With HSE, we obtain for hexagonal InTe (P63/mmc) a computed band gap Eg of 0.92 eV. In the lab, InTe (P63/mmc) shows a band gap of 2.1 eV (film, 1 layer, scanning tunnelling spectroscopy).

Calculations on PbFCl-type BiOBr with LDA yield a V/N of 19.8 Å^3/atom. Measurements on it find a volume of 20.64 Å³/atom (diffraction).

With the study of doping limits (r2SCAN+rVV10, against HSE06's band edges), we obtain for tetragonal InGaSb2 (I-42d) an E_pin(p-type) − E_VBM of -0.77 eV and a depth of the n-type pinning level below the bottom of the conduction band of -0.45 eV.

With r²SCAN, we obtain for hexagonal MoReN (P63mc) a modulus of elasticity in shear of 208 GPa and an elastic modulus of 528 GPa.